PrCrGe3 (P63/mmc): theory against experiment

Volume
- calculated, DFT-r2SCAN: 19.5 Å³/atom
- calculated, DFT-PBE: 19.01 Å³/atom
- experiment: 18.63 Å³/atom (295 K, diffraction)

Lattice constant a
- calculated, DFT-PBE: 6.179 Å
- experiment: 6.142 Å (single crystal, 295 K, single-crystal X-ray diffraction)

Lattice constant c
- calculated, DFT-PBE: 5.748 Å
- experiment: 5.704 Å (single crystal, 295 K, single-crystal X-ray diffraction)